Task: estimate the PET-OMat-S (machine-learned potential) result for Ta₅Tl₃ [Cmmm].
Answer: elastic Debye temperature 221.4 K

Q: What does HSE give for CoSn2 [I4/mcm]?
A: The calculated band gap is 0.00 eV.

Q: What does GGA-PBEsol give for a neutral F interstitial in KMnCl3 [P21/m] (30-atom cell) (remark: not the ground state)?
A: The net spin moment of the cell is 29 μB and the largest spin moment on one atom is 4.268 μB.

Q: What does MACE-MPA-0 (machine-learned potential) give for V₄MoPt₅(1 1 0) [P4/mmm] (thickness t = 7.6 Å)?
A: The surface energy is 2.38 J/m².

Task: estimate the GGA-PBEsol result for an indium atom occupying an aluminum lattice site (next to 4 Al and 12 Fe) in ScFe₈Al₃ [P3m1] (site fraction 1/9).
Answer: density of states within about 0.4 eV of the Fermi level 1.080 states/eV per atom, spin polarisation near the Fermi level -0.15 %, net spin moment of the cell 25.11 μB and largest spin moment on one atom 1.389 μB

Q: What does HSE give for Cs₄RhO₄(1 0 0) [I4/m] (thickness t = 8.6 Å) (remark: not the ground state)?
A: The largest spin moment on one atom is 1.503 μB.

Task: estimate the HSE result for a hafnium atom occupying a zirconium lattice site in ZrPdNiSn [F4̄3m] (site fraction 1/8).
Answer: density of states within about 0.4 eV of the Fermi level 0.327 states/eV per atom

Q: What does r²SCAN give for MgRh₃In₂ [P4/mmm]?
A: The formation energy is -0.56 eV per atom.

Task: estimate the r2SCAN+SOC result for a neutral vacancy on the tin sublattice (site 2 of 3) in Sn₃Ge₇Si₆ [Cm] (pure-element reservoirs, 32-atom supercell) (remark: doubtful: it includes the strain energy of another functional's geometry).
Answer: formation energy 1.98 eV

Q: What does HSE give for cubic perovskite LaAlO₃?
A: The volume is 10.8 Å³ per atom.
When it is measured, the volume is 11.11 Å³/atom (diffraction).

Task: estimate the GGA-PBEsol result for Ba₄RhP [P1̄].
Answer: calculated band gap 0.00 eV

Task: estimate the HISS result for CuGePS(112̄0) [R3m] (thickness t = 7.5 Å).
Answer: electron affinity 4.59 eV

Q: What does HISS give for FeCo₃(112̄0) [R3̄m] (thickness t = 3.7 Å) (remark: doubtful)?
A: The work function is 3.96 eV.

Q: What does vdW-DF2 give for a gallium atom occupying a gold lattice site in Ba₂AuZn₃ [Fmmm] (site fraction 1/4) (remark: doubtful: it includes the strain energy of another functional's geometry)?
A: The substitution energy is 0.91 eV.

Task: estimate the DFT-LDA result for Pd₂B [Pnnm] (remark: doubtful: it includes the strain energy of another functional's geometry).
Answer: formation energy -0.26 eV per atom

Q: What does BLYP give for a neutral aluminum-on-silver antisite in LaAg₂Al₃ [P6/mmm] (pure-element reservoirs, 36-atom supercell) (remark: doubtful: it includes the strain energy of another functional's geometry)?
A: The formation energy is 0.43 eV.